## orthorhombic CuFe2S3
rev-vdW-DF2 results
average volume per atom: 18 Å^3/atom
experimental value: volume 18.65 Å³/atom (diffraction)

## L12 NbRh3
HSEsol results
unit-cell parameter a: 3.818 Å
experimental value: a = 3.857 Å (diffraction)